Task: estimate the PET-OMat-S (machine-learned potential) result for rhombohedral Rb2Cs2PCl (space group No. 166).
Answer: volume 48.7 Å³/atom

Task: estimate the revTPSS result for trigonal Mg3As2 (+2% biaxial strain in the (10-10) plane, other dimensions held).
Answer: hole mass (harmonic mean over directions) 0.181 m_e, energy relative to the unstrained cell 6.367 meV/atom and mean in-plane stress, positive in tension 2.308 GPa

Task: estimate the GGA-PBEsol result for CoNi2RhAl4 (space group Fmm2).
Answer: net moment 0.06 μB/atom

Task: estimate the r²SCAN result for monoclinic Ta5NbC2N4 (space group No. 8) (+3% uniaxial strain along [001]).
Answer: longest distance from Ta to its first shell of neighbours 2.229 Å and mean transverse strain -0.723 %

Q: What does PBE+D3(BJ) give for trigonal BiSb5Te6 (space group No. 156) (+0.8% biaxial strain in the (0001) plane)?
A: The strain normal to the (0001) plane is -0.859 %.

Task: estimate the PET-OMAD-S (machine-learned potential) result for trigonal TaNbC2 (space group No. 156).
Answer: volume 11.0 Å³/atom

Q: What does GGA-PBE give for LuPdGa2 (space group Cmmm)?
A: The density of states within about 0.2 eV of the Fermi level is 0.507 states/eV per atom.

Task: estimate the vdW-DF-cx result for monoclinic SrVAs2 (space group No. 14).
Answer: largest spin moment on one atom 1.260 μB

Task: estimate the MS2 result for a sheet of FeBi2Se4 (+6% biaxial strain in its plane).
Answer: work function 5.37 eV

Task: estimate the GGA-PBE result for monoclinic Hf2Ta3C5 (space group No. 12) (-2% uniaxial strain along [010]).
Answer: longest distance from Hf to its first shell of neighbours 2.312 Å and mean transverse strain 0.308 %

Q: What does GGA-PBE give for a sheet of MgCl2?
A: The mean electron mass is 0.41 m_e.

Task: estimate the MACE-MPA-0 (machine-learned potential) result for HfZrTiN3 (space group P-3m1) (P-3m1 order with 0% unlike pairs).
Answer: volume 11.2 Å³/atom

Q: What does SevenNet-0 (machine-learned potential) give for W?
A: The volume is 16.2 Å³/atom.
Experiment gives it a volume of 15.85 Å³/atom (298 K, diffraction).

Q: What does r²SCAN give for orthorhombic HfTa2W2C5 (space group No. 44) (+2.4% uniaxial strain along [010])?
A: The longest distance from W to its first shell of neighbours is 2.284 Å and the mean transverse strain is -0.425 %.

Q: What does GGA-PBEsol give for WMn (space group Pm-3m) (remark: not the ground state; doubtful)?
A: The net moment is 0.28 μB/atom.

Q: What does GGA-PBE give for orthorhombic HfO2 (space group No. 61)?
A: The density is 8.833 g/cm³, the mean distance to the nearest neighbour is 2.054 Å, the lattice constant a is 5.553 Å, the lattice constant b is 9.874 Å, the lattice constant c is 5.773 Å and the mean distance from the Hf site to its 6 nearest neighbours is 2.094 Å.
Measurements on it find a = 5.06, b = 10.017, c = 5.228 Å (diffraction, on the paper's own axes). Measurements on HfO2 (phase not stated) find a density of 10.2 g/cm³.

Task: estimate the PBE0@PBE result for rhombohedral B6N5P (space group No. 155).
Answer: calculated band gap 3.28 eV

Task: estimate the DFT-LDA result for rhombohedral Y2Ni2SiTe (space group No. 160) (-3% biaxial strain in the (0001) plane).
Answer: strain normal to the (0001) plane 3.924 %

Task: estimate the GGA-PBE result for hexagonal Nb3Te4 (space group No. 176) (+1.5% biaxial strain in the (0001) plane, other dimensions held).
Answer: density of states within about 0.4 eV of the Fermi level 0.437 states/eV per atom, energy relative to the unstrained cell 3.517 meV/atom and mean in-plane stress, positive in tension 1.691 GPa

Task: estimate the PET-MAD-S 1.6 (machine-learned potential) result for hexagonal TiRuC (space group No. 189).
Answer: energy of formation -0.40 eV/atom

Task: estimate the GGA-PBEsol result for rhombohedral Y2Sc3N5 (space group No. 166) (-3% uniaxial strain along [0001]).
Answer: lattice constant a 3.297 Å, lattice constant c 38.88 Å, density 5.209 g/cm³, mean distance to the nearest neighbour 2.286 Å, shortest distance from N to its first shell of neighbours 2.265 Å and longest distance from N to its first shell of neighbours 2.358 Å

Task: estimate the rSCAN result for CoSi (space group P63/mmc) (remark: doubtful: it includes the strain energy of another functional's geometry).
Answer: energy relative to the P213 structure 253.4 meV/atom

Task: estimate the PET-MAD-S 1.6 (machine-learned potential) result for Sn2Pb5Si (space group P3m1).
Answer: volume 37.1 Å³/atom

Q: What does PBE+D3(BJ) give for monoclinic WReS2Se2 (space group No. 6)?
A: The density of states within about 0.4 eV of the Fermi level is 0.393 states/eV per atom.